DFT results

Crystal	Symmetry	Case	Functional	Remark	Cell volume per atom [Å3/atom]	measured
otavite (CdCO3)	R-3c	-	DFT (PBE)	-	12.1	volume 11.39 Å³/atom (diffraction)
AlAgLi2	Fm-3m	-	DFT (PBE)	-	15.4	AlAgLi2 (F-43m): volume 16.00 Å³/atom (diffraction)
Sn2Si3Ge5	I-4m2	-2.4% biaxial strain in the (001) plane	MACE-MPA-0 (machine-learned potential)	-	23.8	-
ordered CuMnP0.25As0.75	Amm2	-	DFT (PBEsol)	not the ground state	13.0	-